Computed values

formula	space group	system	functional	remark	result	lab value
Ga₂AlPAs₂	#119	-	WC	-	hole mass (harmonic mean over directions) 0.167 m_e	-
intermetallic IrRhAg₂	#156	-	r2SCAN meta-GGA	without LO-TO splitting	highest zone-center phonon frequency 221 cm-1	-
zinc monoselenide	-	+2% biaxial strain in the (110) plane	WC	-	volume 22.9 Å³/atom	unstrained ZnSe (F-43m): volume = 22.55 Å³/atom (diffraction)
cadmium(II) telluride	-	+1% biaxial strain in the (001) plane	DFT (PBEsol)	-	mean electron effective mass 0.05 m_e	unstrained CdTe (F-43m): electron mass = 0.11 m_e (density-of-states)
indium aluminum phosphide InAlP₂	#156	-3% biaxial strain in the (0001) plane	MACE-MPA-0 (machine-learned potential)	-	volume 22.6 Å³/atom	-
cubic Laves phase SrIr₂	-	-	DFT (PBEsol)	-	density of states within about 0.2 eV of the Fermi level 1.023 states/eV per atom; shear modulus (Hill average) 58.38 GPa; Young's modulus (Hill average) 156.8 GPa; elastic constant C11 232.1 GPa; elastic constant C12 134.2 GPa; elastic constant C44 65.66 GPa	-
YPd2Si2	I4/mmm	-	DFT (PBE)	-	computed band gap 0.00 eV	band gap = 0 eV (a metal, no gap)
intermetallic LiCu₂Al	#225	-	DFT-LDA	-	computed band gap 0.00 eV	-
iridium	-	-	WC	-	density of states within about 0.2 eV of the Fermi level 0.895 states/eV per atom; mean Fermi velocity 8.022 10⁵ m/s; Drude plasma energy (mean over directions) 10.71 eV; resistivity times mean free path, ρλ (mean over directions) 3.704 10⁻¹⁶ Ω m²	Ir (Fm-3m): product of resistivity and mean free path = 3.8 10⁻¹⁶ Ω m² (film, 295 K, by Fuchs' model, Fuchs-Sondheimer fit of resistivity against thickness)
NaLi3I4	Pm-3m	-	PET-OMAD-S (machine-learned potential)	-	bulk modulus 20 GPa	-
fluorite CdF2	Fm-3m	-	WC	-	computed smallest direct gap 3.474 eV	smallest direct gap = 8.7 eV
HfSiC2	P3m1	+1% uniaxial strain along [1-100]	DFT (PBEsol)	doubtful	hole mass (harmonic mean over directions) 1.104 m_e	-
intermetallic TiTaW₂	#35	-	DFT (PBEsol)	-	lowest optical phonon at the zone centre (negative if imaginary) 77.51 cm⁻¹; electron-phonon coupling constant λ 1.062; electrons' mean free path at 300 K 3.563 nm	-
YTiGe	P4/nmm	-	DFT-LDA	-	volume 19.7 Å³/atom	volume = 20.85 Å³/atom (diffraction)
gallium monoarsenide	-	-	SCAN	-	volume 22.8 Å³/atom	volume = 22.59 Å³/atom (diffraction)
intermetallic Ni₂Ga₃	#164	+2% biaxial strain in the (0001) plane, other dimensions held	DFT (PBEsol)	doubtful	energy relative to the unstrained cell 10.61 meV/atom	-